## chalcopyrite ZnGeAs<sub>2</sub>, +1% [001] uniaxial strain
DFT-LDA results
volume: 22 Å³ per atom
measured: unstrained ZnGeAs2 (I-42d): volume = 22.40 Å³/atom (diffraction)

## B1 N1 [Fmm2, #42], -2.4% [100] uniaxial strain
rev-vdW-DF2 results
longest distance from N to its first shell of neighbours: 1.448 Å
mean transverse strain: 0.440 %